When carbon at the boron position (CB) in AlB2-type B<sub>2</sub>Hf (1 of 16 replaced) is calculated with DFT (r2SCAN), the lattice constant a is 3.114 Å, the lattice constant c is 3.490 Å, the mean distance from the doped site to its 3 nearest neighbours is 1.775 Å and the change in volume per atom is -0.911 %.
We ran DFT (PBEsol) on a substitutional lithium atom (LiMg) in hcp Mg (1 of 36 replaced) (remark: doubtful: the k-mesh, or the interpolation on it, may be too coarse) and found that its lattice constant a is 3.181 Å and its lattice constant c is 5.111 Å.
When 2H-Br<sub>2</sub>La is calculated with PBE+D3(BJ), the lattice constant a is 4.074 Å and the lattice constant c is 13.68 Å. When Br2La (P63/mmc) is measured, a = 4.099, c = 13.9 Å (diffraction).
When vanadium at the molybdenum position (next to 3 Se and 3 Te) in trigonal ordered MoSe<sub>1.5</sub>Te<sub>0.5</sub> (P3m1) (1 of 8 replaced) is calculated with PBE+D3(BJ), the lattice constant a is 3.341 Å, the lattice constant c is 12.82 Å, the mean distance from the doped site to its 6 nearest neighbours is 2.567 Å and the change in volume per atom is -0.643 %.
We ran DFT (PBEsol) on GeSiN2O (Cm) and found that its lattice constant a is 5.638 Å, its lattice constant b is 9.109 Å and its lattice constant c is 4.995 Å.
When IrPt3 (P4/mmm) is calculated with DFT (PBE), the lattice constant a is 2.792 Å, the lattice constant c is 7.869 Å, the density is 21.05 g/cm³, the mean distance to the nearest neighbour is 2.754 Å and the shortest distance between two atoms is 2.741 Å.
When phosphorus at the carbon position (P<sub>C</sub>) in 211 MAX phase AlCV<sub>2</sub> (1 of 8 replaced) is calculated with DFT (r2SCAN), the lattice constant a is 2.928 Å, the lattice constant c is 13.14 Å, the mean distance from the doped site to its 6 nearest neighbours is 2.172 Å and the change in volume per atom is 3.181 %.
We ran DFT (r2SCAN) on monoclinic CaNSr (P2/m) and found that its lattice constant a is 6.431 Å, its lattice constant b is 3.720 Å, its lattice constant c is 6.954 Å, its density is 2.909 g/cm³, its mean distance to the nearest neighbour is 2.478 Å and its β of the conventional cell is 103.4 °.
We ran DFT (PBE) on sulfur at the nitrogen position (SN) (next to 3 Hf and 3 Zr) in rhombohedral CHf<sub>2</sub>N<sub>3</sub>Zr<sub>2</sub> (R3m) (1 of 12 replaced) and found that its lattice constant a is 3.281 Å, its lattice constant c is 32.16 Å, its mean distance from the doped site to its 6 nearest neighbours is 2.476 Å and its change in volume per atom is 2.847 %.
When sphalerite TeZn is calculated with DFT (PBEsol), the lattice constant a is 6.070 Å, the density is 5.732 g/cm³, the mean distance to the nearest neighbour is 2.628 Å and the mean distance from Zn to its 4 nearest neighbours is 2.628 Å. Experiment gives it a = 6.09 Å (zincblende, 300 K) and a density of 5.7 g/cm³ (zincblende).
When tellurium at the chlorine position (TeCl) in NaCl-type ClCs (1 of 16 replaced) is calculated with DFT (r2SCAN), the lattice constant a is 7.062 Å, the mean distance from the doped site to its 6 nearest neighbours is 3.710 Å and the change in volume per atom is 2.507 %.
We ran DFT (PBE) on an isolated sheet of Se<sub>4</sub>TaW and found that its lattice constant a is 3.404 Å, its lattice constant b is 5.902 Å and its height between the outermost atoms is 3.384 Å.
When sulfur at the nitrogen position (S<sub>N</sub>) (5-fold site) in orthorhombic Mg<sub>3</sub>N<sub>3</sub>V (Cmcm) (1 of 12 replaced) is calculated with DFT (PBEsol), the lattice constant a is 7.986 Å, the lattice constant b is 9.594 Å, the lattice constant c is 4.509 Å, the mean distance from the doped site to its nearest neighbour is 2.185 Å and the change in volume per atom is 4.548 %.
When In2GaN3 (P3m1) is calculated with DFT (PBEsol), the lattice constant a is 3.405 Å, the lattice constant c is 8.398 Å, the density is 6.722 g/cm³, the mean distance to the nearest neighbour is 2.044 Å and the shortest distance between two atoms is 1.926 Å.
We ran DFT (r2SCAN) on B1 OZn and found that its lattice constant a is 4.278 Å, its density is 6.902 g/cm³, its mean distance to the nearest neighbour is 2.139 Å and its shortest distance between two atoms is 2.139 Å. In experiments on it, a = 4.28 Å (rock-salt (NaCl), metastable, retained after pressure release, energy-dispersive X-ray diffraction) and the density is 6.91 g/cm³ (rock salt).
When monoclinic C<sub>5</sub>Hf<sub>6</sub> (C2/m) is calculated with DFT (r2SCAN), the lattice constant a is 5.691 Å, the lattice constant b is 9.837 Å, the lattice constant c is 5.691 Å and the β of the conventional cell is 109.5 °.
We ran DFT (PBE) on sodium at the lithium position (NaLi) (site 1 of 2) in beta-Li<sub>3</sub>O<sub>4</sub>P (1 of 12 replaced) and found that its lattice constant a is 6.301 Å, its lattice constant b is 5.259 Å, its lattice constant c is 4.933 Å, its mean distance from the doped site to its 4 nearest neighbours is 2.256 Å and its change in volume per atom is 2.909 %.
We ran DFT (PBEsol) on orthorhombic N<sub>3</sub>Nb<sub>2</sub>Ta (Amm2) and found that its lattice constant a is 2.862 Å, its lattice constant b is 2.932 Å and its lattice constant c is 15.23 Å.
We ran PBE+D3(BJ) on trigonal ordered GaTe<sub>0.125</sub>Se<sub>0.875</sub> (P3m1) and found that its lattice constant a is 3.818 Å and its lattice constant c is 32.03 Å.
We ran DFT (PBE) on B substituting for C in SiC (I-4m2) (under +0.5% of biaxial strain in the (001) plane, 25% B) and found that its lattice constant a is 3.112 Å, its lattice constant c is 4.569 Å, its mean distance from the doped site to its 4 nearest neighbours is 1.975 Å and its change in volume per atom is 4.399 %.
When CuAu-ordered Ga2PAs (P-4m2) is calculated with DFT (r2SCAN), the lattice constant a is 3.928 Å and the lattice constant c is 5.561 Å.
When selenium at the sulfur position (SeS) in zinc-blende CdS (F-43m) (1 of 16 replaced) is calculated with DFT (PBE), the lattice constant a is 5.949 Å, the mean distance from the doped site to its 4 nearest neighbours is 2.662 Å and the change in volume per atom is 0.844 %.
When a sheet of HfSSe is calculated with DFT (PBEsol), the lattice constant a is 3.655 Å, the mean distance to the nearest neighbour is 2.571 Å, the height between the outermost atoms is 3.011 Å and the mean distance from Se to its 3 nearest neighbours is 2.661 Å.
We ran DFT (PBEsol) on ilmenite-type LiNbO<sub>3</sub> and found that its lattice constant a is 5.190 Å, its lattice constant c is 14.15 Å, its density is 4.462 g/cm³, its mean distance to the nearest neighbour is 1.935 Å and its shortest distance between two atoms is 1.885 Å. When it is measured, a = 5.212, c = 14.356 Å (diffraction). When LiNbO3 (trigonal 3m, R3c) is measured, the density is 4.64 g/cm³ (single crystal).